DFT results

Within PBEsol, Ca2BiTaO6 in I4/m, #87 is found to have a conduction-band effective mass of 0.66 m_e.

Within PET-OMat-S (machine-learned potential), Sr2TiNbO6 in P4/mmm, #123 (-3% biaxial strain in the (001) plane) is found to have a strain energy of 29.15 meV per atom and an average in-plane stress (tensile positive) of -12.84 GPa.

Within PBEsol, YInN2 in R-3m, #166 (on the lattice of ScInN2) (remark: without LO-TO splitting) is found to have an ω_max(Γ) of 636 cm-1.

Within PBE, Na2SnMoO6 in R-3, #148 is found to have a B0 of 127 GPa.

Within HSE06@PBE, ordered Ge0.5Si0.5O2 in P2/c, #13 (+2% biaxial strain in the (001) plane) is found to have a calculated energy gap of 4.40 eV.

Cu3NbSe2S2 in Cmm2, #35 was studied in r2SCAN, where its first-shell Se bond distance (max.) equals 2.481 angstrom.

Within PBE, BiSbO4 in Cmmm, #65 (+0.8% uniaxial strain along [010]) is found to have a lattice constant a of 7.197 angstrom, a cell parameter along the b axis of 7.493 angstrom, a length of lattice vector c of 3.303 angstrom, a theoretical density of 7.359 g cm⁻³, a ⟨dNN⟩ of 2.074 angstrom and a shortest Sb–neighbor distance in the first coordination shell of 1.975 angstrom.

When NiFe (P4/mmm) is measured, the volume is 11.49 Å³/atom (diffraction). tetrataenite (NiFe) was studied in PBEsol, where its volume equals 10.8 Å^3/atom.

Within PBEsol, a 2D sheet of GeTe (+2% biaxial strain in its plane) is found to have an EA of 3.51 eV.

Within PBE, ordered LuFe2Sn0.5Si1.5 in Pma2, #28 is found to have a volume of 14.9 Å^3/atom.

Ga5AlN6 in Cm, #8 was studied in PET-OMat-S (machine-learned potential), where its enthalpy of formation equals -0.67 eV/atom.

ordered Cd0.25Zn0.75Se0.75Te0.25 in Cm, #8 (-2.4% uniaxial strain along [010]) was studied in PBEsol, where its strain energy equals 3.070 meV per atom and its tension-positive uniaxial stress equals -1.569 GPa.

ZrSnHf2Si2O12 in C2, #5 (-2% uniaxial strain along [010]) was studied in PET-OMAD-S (machine-learned potential), where its volume equals 20.2 Å^3/atom.

Within HSE06, AlYO3 in P3m1, #156 (at 4.5 GPa) is found to have a calculated energy gap of 4.72 eV.

La2FeAlO6 in P4/mmm, #123 was studied in LDA (remark: doubtful), where its magnetic moment equals 0.25 μB/atom.

Within PBE+U, Mn4Fe3AgO12 in Im-3, #204 is found to have an enthalpy of formation of -1.57 eV/atom.

Within PBE, a 2D sheet of TiSnTeSSe2 (+1% biaxial strain in its plane) is found to have a ⟨dNN⟩ of 2.577 angstrom, a thickness d from the bottommost to the topmost atom of 3.624 angstrom, a shortest Ti–neighbor distance in the first coordination shell of 2.312 angstrom and a first-shell Ti bond distance (max.) of 2.958 angstrom.

Within EAM (force field), NiCoAl in F-43m, #216 is found to have a volume of 15.3 Å^3/atom.

YMn2Sb2 in P-3m1, #164 was studied in r2SCAN (remark: doubtful: it includes the strain energy of another functional's geometry), where its enthalpy of formation equals -0.56 eV/atom.

Ag2CaNI in P4/mmm, #123 was studied in PET-MAD-S 1.6 (machine-learned potential) (remark: without LO-TO splitting), where its ω_max(Γ) equals 407 cm-1.

Pd4GeGa in P-6m2 was studied in vdW-DF-C09, where its electronic DOS in a window of about ±0.2 eV centered on the Fermi energy equals 0.422 states/eV per atom.

ordered Hf0.75Zr0.25 in Pmm2, #25 (at 0.5 GPa) was studied in PBEsol, where its volume equals 21.7 Å^3/atom.

Ga2AlAs3 in Imm2, #44 (+1% uniaxial strain along [010]) was studied in GFN1-xTB (tight binding) (remark: without LO-TO splitting), where its ω_max(Γ) equals 321 cm-1.

SnZn3Se3Te in Pm, #6 was studied in rVV10, where its conduction-band effective mass equals 0.27 m_e.

Within SevenNet-l3i5 (machine-learned potential), EuPbS2 in R-3m (-3% biaxial strain in the (0001) plane) is found to have a volume of 25.8 Å^3/atom.

Within PET-MAD-S 1.6 (machine-learned potential), SnSi3C4 in P-43m (remark: without LO-TO splitting) is found to have an ω_max(Γ) of 829 cm-1.

Within PBEsol, GaAl2BAs4 in Cm, #8 (+0.8% uniaxial strain along [100]) is found to have a volume of 20.5 Å^3/atom.

Within rev-vdW-DF2, CoPt2NiSi2 in R3m (at 10 GPa) is found to have a volume of 13.2 Å^3/atom.

In experiments on Tl2Ba2CuO6 (I4/mmm), a = 3.866, c = 23.239 Å (tetragonal Tl-2201, single crystal, 298 K, single-crystal x-ray diffraction) and the density is 8.06 g/cm³. Tl2Ba2CuO6 in I4/mmm was studied in PBE, where its lattice constant a equals 3.905 angstrom, its length of lattice vector c equals 23.82 angstrom, its theoretical density equals 7.708 g cm⁻³, its ⟨dNN⟩ equals 2.140 angstrom, its shortest Cu–neighbor distance in the first coordination shell equals 1.953 angstrom and its first-shell Cu bond distance (max.) equals 1.953 angstrom.

Within PBE+U, Eu2Ir4AlSi4 in Cmcm, #63 is found to have a calculated Eg sampled on the k-grid (possibly larger than the full-zone gap, set to 0 when less than 0.1 eV) of 0.00 eV.

Within PBE, CaMgHfGe2 in Cmmm (-1% biaxial strain in the (001) plane) is found to have a volume of 20.7 Å^3/atom.

Cu3TaAs2I2 in Cmm2, #35 (+1.5% biaxial strain in the (010) plane) was studied in PW91, where its conduction-band effective mass equals 1.26 m_e.